compound & space group & case & lab value & functional & remark & result \\
\hline
CuRhCoMo & #119 & - & - & PBE & - & DOS within ~0.2 eV of EF 0.833 states/eV per atom; mean carrier speed at the Fermi energy 3.041 10⁵ m/s \\
cubic indium monophosphide & #216 & -1.5% biaxial strain in the (111) plane & InP (cubic, -43m, F-43m): electron mobility 4600 cm²/(V s) (300 K, undoped); unstrained InP (F-43m): hole mobility 200 cm²/(V s) (300 K, handbook's upper value for pure samples) & PBEsol on HSE06 bands with spin–orbit coupling & - & isotropically averaged electron mobility μe at 300 K 3539 cm² V⁻¹ s⁻¹; average electron mobility μe parallel to the strain plane at 300 K 3426 cm² V⁻¹ s⁻¹; electron mobility perpendicular to the strained plane at 300 K 3763 cm² V⁻¹ s⁻¹; hole mobility μh at 300 K (averaged over directions) 233.5 cm² V⁻¹ s⁻¹; mean μp within the strained plane at T = 300 K 299.3 cm² V⁻¹ s⁻¹; out-of-plane hole mobility at 300 K (normal to the strain plane) 101.8 cm² V⁻¹ s⁻¹ \\
SnAuLi2 & #216 & at 8 GPa & - & PET-OMAD-S (machine-learned potential) & without LO-TO splitting & highest optical phonon frequency at Γ 395 1/cm \\
zinc-blende ZnS & F-43m & +1.6% biaxial strain in the (001) plane, other dimensions held & unstrained ZnS (zinc blende, F-43m): band gap 3.7 eV & PBEsol & - & calculated band gap 1.92 eV \\
rocksalt strontium monoselenide & #225 & - & smallest direct gap 4.47 eV (NaCl type, single crystal, 2 K, direct gap at X point) & GW (G₀W₀@PBE) & - & calculated min. direct gap 4.131 eV \\
KMgBi & P4/nmm & - & - & PBEsol & without LO-TO splitting & highest optical phonon frequency at Γ 249 1/cm \\
half-Heusler TiCoSb & F-43m & -1.2% biaxial strain in the (001) plane & - & PBEsol & - & strain energy per atom 5.077 meV atom⁻¹; average in-plane stress (tensile positive) -3.998 GPa \\
MoRu & #166 & - & - & LDA & - & cell volume per atom 14.2 Å^3/atom \\
AlBaGeH & #156 & +0.8% uniaxial strain along [0001] & - & PBEsol & - & elastic constant C33 62.84 GPa; elastic constant C44 42.19 GPa; strain energy per atom 0.190 meV atom⁻¹; uniaxial stress (+ tensile, − compressive) 0.460 GPa; polycrystalline Poisson's ratio ν (Hill average) 0.189; longitudinal sound speed in the polycrystalline material 4.651 km s⁻¹ \\
cubic zinc monoselenide & - & - & volume 22.55 Å³/atom (diffraction) & PBE+D3(BJ) & - & cell volume per atom 22.9 Å^3/atom \\
Li3As (trilithium arsenide) & #225 & - & - & LDA & - & calculated band gap 1.23 eV \\
C & R-3m & -4.5% biaxial strain in the (0001) plane & - & rev-vdW-DF2 & - & strain energy per atom 157.3 meV atom⁻¹; average in-plane stress (tensile positive) -69.48 GPa \\
AuRu & #187 & - & - & LDA & - & formation enthalpy 0.52 eV/atom \\
CaMoO4 (calcium molybdenum oxide) & #141 & on the lattice of CaCrO4 & - & r²SCAN & - & me* 1.08 m_e \\
ZrVC2 & P4/mmm & - & - & PBEsol & - & lattice parameter along the a axis 3.145 angstrom; c-axis lattice parameter 4.377 angstrom; crystal density 6.376 g cm⁻³; avg. NN distance rNN 2.189 angstrom \\
wurtzite boron monophosphide & - & - & BP (zinc blende, F-43m): band gap 2.0 eV & GW (G₀W₀@PBE) & - & calculated band gap 1.65 eV \\
matlockite-type CaFCl & - & at 2 GPa & - & PBEsol & without LO-TO splitting & highest optical phonon frequency at Γ 349 1/cm \\
D022 NbAl3 & I4/mmm & at 5 GPa & - & PBE & - & cell volume per atom 15.4 Å^3/atom \\
rocksalt sodium fluoride & - & - & volume 12.44 Å³/atom (303 K, diffraction) & PET-OMAD-S+D3(BJ) (machine-learned potential) & - & cell volume per atom 12.0 Å^3/atom \\
AlGaN2 & #166 & - & - & PET-OMAD-S (machine-learned potential) & - & arithmetic mean of the Voigt and Reuss shear moduli 159.8 GPa; VRH-averaged elastic modulus E 395.9 GPa; elastic constant C11 524.3 GPa; elastic constant C12 134.2 GPa; elastic constant C13 96.17 GPa; elastic constant C33 572.3 GPa \\
ScAlN2 & C2/m & - & - & PET-OMAD-S (machine-learned potential) & - & Debye temperature (elastic) 701.5 K \\
layered lithium cobalt dioxide & #166 & - & - & PBE & - & harmonic average of the effective mass of holes over crystal directions 3.955 m_e \\
WGeV & #107 & - & - & r²SCAN & - & DOS within ~0.2 eV of EF 0.883 states/eV per atom; mean carrier speed at the Fermi energy 3.716 10⁵ m/s; arithmetic mean of the Voigt and Reuss shear moduli 79.93 GPa; VRH-averaged elastic modulus E 213.9 GPa; elastic constant C11 306.9 GPa; elastic constant C12 166.9 GPa \\
zincblende aluminum monophosphide & #216 & -0.5% biaxial strain in the (001) plane & unstrained AlP (F-43m): band gap 2.43 eV & revPBE+D3 & - & calculated band gap 1.59 eV \\